cooperite (PtS) was studied in r2SCAN+rVV10, corrected for spin-orbit coupling, where its E_form equals -0.49 eV atom⁻¹. Experimentally, it has a formation enthalpy of -82.5 kJ/mol (298 K).
monoclinic KSb in P21/c was studied in revPBE, where its E_form equals -0.44 eV atom⁻¹. In the lab, it shows a formation enthalpy of -83 kJ/mol (298 K, thermochemical tables).
Within r2SCAN0, SiB6 in Pm-3m is found to have a computed minimum direct band gap of 1.80 eV. In experiments on SiB6 (Pnnm), the band gap is 0.5 eV (approximate).
hexagonal Pb3Sc5 in P63/mcm was studied in r2SCAN, where its atomic volume equals 24.3 A^3/atom. Experimentally, Pb3Sc5 (P63/mcm) has a volume of 23.90 Å³/atom (diffraction).
orthorhombic BaV2O6·H2O in P212121 was studied in rev-vdW-DF2, where its modulus of elasticity in shear (isotropic) equals 17.7 GPa, its effective isotropic Young modulus Y equals 45.5 GPa, its isotropic transverse contraction ratio equals 0.282, its elastic constant C11 equals 62.6 GPa, its elastic constant C12 equals 30.8 GPa and its elastic constant C13 equals 24.4 GPa.
monoclinic B3Cd4LuO10 in Cm was studied in r2SCAN+D3, where its a-axis length equals 7.900 Å, its b equals 15.666 Å, its c-axis lattice parameter equals 3.429 Å and its lattice angle β equals 99.59 deg.
Within r2SCAN+D3, chalcopyrite CuInSe2 is found to have a longitudinal velocity of sound of 4.06 km/s, a transverse sound speed cT of 2.01 km/s and a Debye temperature of 229 K. In the lab, it shows a longitudinal speed of sound of 3.77 km/s (diamond-like, literature experiment), a transverse speed of sound of 1.982 km/s (polycrystal, 295 K, ultrasonic pulse-echo) and a Debye temperature of 218 K (chalcopyrite).
Within HSE06+D3, anosovite-type N5Ta3 is found to have a computed minimum direct band gap of 2.50 eV.
Within AM05, cotunnite-type CaH2 in Pnma is found to have an E_form of -0.54 eV atom⁻¹. When CaH2 (Pnma) is measured, the formation enthalpy is -186.2 kJ/mol (298 K).
zinc-blende GaSb in F-43m was studied in optB86b-vdW, where its computed band gap equals 0.00 eV. As measured, GaSb (F-43m) has a band gap of 0.67 eV (direct).
Within SCAN, monoclinic B3Cd4O10Y in Cm is found to have an atomic volume of 11.8 A^3/atom. In experiments on it, the volume is 11.94 Å³/atom (293 K, diffraction).
Within r2SCAN, monoclinic BiCsGeS4 in P21/c is found to have an a-axis length of 6.643 Å, a b of 6.975 Å, a c-axis lattice parameter of 19.323 Å and a lattice angle β of 111.65 deg.
AlC3Nb4 MAX phase was studied in vdW-DF2, where its atomic volume equals 13.7 A^3/atom.
tetragonal AuHf in P4/nmm was studied in r2SCAN0, where its a-axis length equals 3.479 Å and its c-axis lattice parameter equals 6.350 Å. Experimentally, it has a = 3.46 Å (TiCu type (B11)).
K2Mo2O7 in P-1 was studied in B3LYP, where its computed minimum direct band gap equals 5.28 eV.
Within HSE06, cubic O3SrTi in Pm-3m is found to have an atomic volume of 11.8 A^3/atom. Experimentally, it has a volume of 11.85 Å³/atom (diffraction).
Within revPBE, Heusler Ni2SnZr is found to have an atomic volume of 16.0 A^3/atom. Measurements on it find a volume of 15.45 Å³/atom (diffraction).
Within B3LYP, ZnAl2O4 spinel in Fd-3m (remark: of the electrons alone, at long wavelengths) is found to have a n of 1.77 and a birefringence δ of 0.000. Measurements on it find a refractive index of 1.805 (spinel, at 589 nm).
Within LDA, perovskite F3KNi in Pm-3m is found to have an atomic volume of 11.9 A^3/atom.
Within HSEsol, cubic GdPt2 in Fd-3m is found to have a spin magnetic moment of Gd of 7.08 Bohr magnetons.
Within RPA, 1T-TiS2 in P-3m1 (on the r2SCAN+rVV10 structure) is found to have an energy required to separate the solid into free neutral atoms of 4.76 eV atom⁻¹. Experimentally, it has a cohesive energy of 4.94 eV per atom (heats of formation).
Within vdW-DF2, hexagonal Cl3Zr in P63/mcm is found to have an atomic volume of 28.4 A^3/atom. In experiments on Cl3Zr (C2/m), the volume is 40.84 Å³/atom (diffraction).
Within r2SCAN+rVV10, rhombohedral CrF3 in R-3c is found to have an atomic volume of 11.3 A^3/atom.
La4InSbS9 in P41212 was studied in PBE0, where its E_form equals -1.83 eV atom⁻¹.
Within r2SCANh, skutterudite CoSb3 (remark: without LO-TO splitting) is found to have an ω_max(Γ) of 276 cm^-1. Measurements on it find a highest zone-centre phonon of 275 cm⁻¹ (skutterudite, infrared-active Fu mode, far-infrared reflection).
Within rev-vdW-DF2, InPS4 in I-4 is found to have an E_form of -0.39 eV atom⁻¹.
Within r2SCAN-L, orthorhombic CsCuS3Zr in Cmcm is found to have an a-axis length of 3.787 Å, a b of 15.449 Å and a c-axis lattice parameter of 9.849 Å. Measurements on CsCuS3Zr (Cmcm) find a = 3.781 Å (single crystal, 293 K, single-crystal X-ray diffraction, on the paper's own axes).
Within QSGW, trigonal Bi2Cl3Cs3I6 in P-3m1 (at the r2SCAN+rVV10 geometry) is found to have a computed minimum direct band gap of 4.04 eV. Experiment gives Bi2Cl3Cs3I6 (P-3m1) a band gap of 2.07 eV.
Within HSE06, tetragonal GeLi2O5Ti in P4/nmm is found to have a computed minimum direct band gap of 5.90 eV.
Within LDA, monoclinic Ba2O7Si2Zn in C2/c (remark: of the electrons alone, at long wavelengths) is found to have a n of 1.80 and a birefringence δ of 0.0275.
cubic perovskite KNbO3 was studied in rVV10, where its a-axis length equals 4.037 Å. As measured, it has a = 4.02 Å (E2_1 (perovskite type), listed as cubic, diffraction).
rock-salt NaCl in Fm-3m was studied in PBE+D3, where its TO(Γ) frequency equals 177 cm^-1. Measurements on NaCl (Fm-3m) find a zone-centre TO phonon of 165 cm⁻¹ (rock salt).